Simulation summary

* monoclinic perovskite LaVO3: r²SCAN+U volume 12.1 Å³ per atom [lab value: volume 12.08 Å³/atom (diffraction)]
* trigonal Ge3Te2Se (P3m1, #156), (10-10) facet, terminated by half a plane of GeTe over GeTe, from the bulk band edges: HSE ionization potential 4.81 eV
* monoclinic C14H16CdN2O6S (C2/c, #15), (010) facet, terminated by 2 H (out of H2S) over 2 C (out of C6H4O4), 2 H, half a plane of C, 2 H, C4H4O4 (out of C6H4O4), S (out of H2S) and C2N2, from the bulk band edges: HSE electron affinity 1.83 eV
* tetragonal BeCdGe2P4 (I-4, #82), Be monovacancy (V_Be), in the growth that favours it most: r²SCAN with HSE06 band edges (remark: further charges may be stable) formation energy with Fermi level in mid gap 1.25 eV
* orthorhombic Sr3Cu2O5 (Immm, #71), (112) facet, terminated by SrO over SrO, from the bulk band edges: r²SCAN electron affinity 2.61 eV
* wurtzite GaN, Hf atom occupying a Ga lattice site (Hf_Ga), in the growth that favours it most: r²SCAN with HSE06 band edges (remark: further charges may be stable) formation energy with Fermi level in mid gap 0.35 eV
* rhombohedral CdGa4As4S (R3m, #160), (01-120) facet, terminated by S over CdGa4As4, from the bulk band edges: r²SCAN electron affinity 4.35 eV
* C7H5CaNO5 (P21/c): HSE calculated layer band gap 4.96 eV
* orthorhombic Hf2ZrN (Cmmm, #65), (110) facet, terminated by half a plane of Zr over Hf: r²SCAN surface energy 2.18 J/m²
* NiMoO4 (Cmcm), (011) surface, ending in 3 O over O: r²SCAN+U filled surface states above valence top 0.40 eV, empty surface states below conduction bottom 0.36 eV, tensile surface stress averaged over directions 0.0 N/m
* CdTe, interstitial Ge (Ge_i) diffusion, zinc-blende, q=+2: RPA+ on r²SCAN's orbitals (remark: this method missed its lab check) migration barrier (in all three dimensions) 0.92 eV
* brannerite-type ZnV2O6 (C2/m, #12), O self-interstitial (O_i): HSE (remark: further charges may be stable) transition level above valence band (+2/0) 1.49 eV, transition level below conduction band (+2/0) 2.49 eV, transition level above valence band (0/-2) 2.98 eV, transition level below conduction band (0/-2) 1.01 eV
* orthorhombic Rb2VO(P2O7) (P2_12_12_1, #19), (001) facet, terminated by O over O and O: r²SCAN+U moment within spheres of topmost atoms (V) 0.71 μB
* tetragonal CrMoO4F (P4/nmm, #129), (100) facet, terminated by O over CrMoO2F: r²SCAN+U filled surface states above valence top 0.30 eV, empty surface states below conduction bottom 0.23 eV, tensile surface stress averaged over directions 0.4 N/m
* cubic Y2O3, Be atom occupying an Y lattice site (Be_Y), site 8a at 0 0 0: HSE emission width at 300 K (electron capture at charge 0) 0.68 eV
* orthorhombic Sr(ClO2)2 (Ccce, #68): HSE calculated layer band gap 4.69 eV
* orthorhombic MgGeO3 (Pbca, #61), Sb atom occupying a Ge lattice site (Sb_Ge), site 8c at 0.04 0.73 0.65: r²SCAN with HSE06 band edges emission width at 300 K (hole capture at charge 0) 0.79 eV
* hexagonal La3WO6(BO3) (P6_3, #173): r²SCAN energy of formation -3.32 eV per atom
* trigonal La5Ti4O15 (P-3c1, #165): r²SCAN net moment 0.04 μB per atom
* tetragonal AgIn2PSe2 (I-4m2, #119), Ag-on-In antisite (Ag_In): r²SCAN+rVV10 with HSE06 band edges (remark: further charges may be stable) unpaired electrons (charge 0) 2, unpaired electrons (charge -1) 1, unpaired electrons (charge -2) 0.00
* monoclinic SrP2O6 (P2_1/c, #14), (011) facet, terminated by O over PO2: r²SCAN filled surface states above valence top 1.31 eV, empty surface states below conduction bottom 0.38 eV, tensile surface stress averaged over directions 0.5 N/m
* WSe0.75S1.25 (P6_3/mmc, #194), random solid solution: r²SCAN+rVV10 mean nearest neighbour distances (W–S) 2.41 Å, mean nearest neighbour distances (W–Se) 2.53 Å
* orthorhombic V2O5 (Cmcm, #63), Mo atom occupying a vanadium lattice site (Mo_V): r²SCAN+rVV10 with HSE06 band edges unpaired electrons (charge +1) 0.00, unpaired electrons (charge 0) 1
* tetragonal CaLaCu (I4mm, #107): r²SCAN+rVV10 magnetisation 0.065 T, spin polarisation at Fermi level 2 %
* tetragonal Cu4Ge (I4/m, #87), (121) facet, terminated by Cu4Ge over Cu4Ge: r²SCAN surface energy 1.16 J/m²
* Ti3AlC (Pm-3m), dilute Te solute: r²SCAN (remark: it replaces Al; with a chemical potential of -0.95 eV for the replaced atom) heat of solution from its element 0.10 eV
* monoclinic Ag2CO3 (P2_1/m, #11): r²SCAN volume 12.5 Å³ per atom [lab value: volume 12.57 Å³/atom (diffraction)]
* Sr3InRhO6 (R-3c), F on O's site: r²SCAN with HSE06 band edges (remark: further charges may be stable) transition level above valence band (+1/0) 2.30 eV, transition level below conduction band (+1/0) 1.02 eV, transition level above valence band (0/-1) 2.73 eV, transition level below conduction band (0/-1) 0.59 eV
* alpha-Mg2GeO4, Sb atom occupying a Ge lattice site (Sb_Ge): HSE transition level above valence band (+1/0) 3.62 eV, transition level below conduction band (+1/0) 1.85 eV, transition level above valence band (0/-1) 4.35 eV, transition level below conduction band (0/-1) 1.12 eV
* Heusler Pd2TiIn, (100) facet, terminated by half a plane of Pd over TiIn: r²SCAN surface energy 1.79 J/m²
* rhombohedral Sr2PtCu (R3m, #160): r²SCAN+rVV10 exfoliation energy 41.5 meV/Å², exfoliation energy 169 meV/atom, layer states at Fermi level 0.54 per eV per atom, layer work function 2.87 eV, layer net moment 0.39 μB per formula unit
* orthorhombic Si2ON2 (Cmc2_1, #36), In atom occupying a Si lattice site (In_Si): r²SCAN with HSE06 band edges (remark: further charges may be stable) unpaired electrons (charge 0) 1, unpaired electrons (charge -1) 0.00